DFT results

## NaNO2 [Imm2], -2.4% biaxial strain in the (100) plane
GW (G₀W₀@PBE) results
theoretical band gap: 6.5 eV
lab value: unstrained NaNO2 (Imm2): optical gap 3.22 eV (77 K, optical absorption onset)

## hexagonal La$_2$O$_2$S, +2.4% biaxial strain in (10-10), no Poisson relaxation
HSE06@PBE results
theoretical band gap: 4.3 eV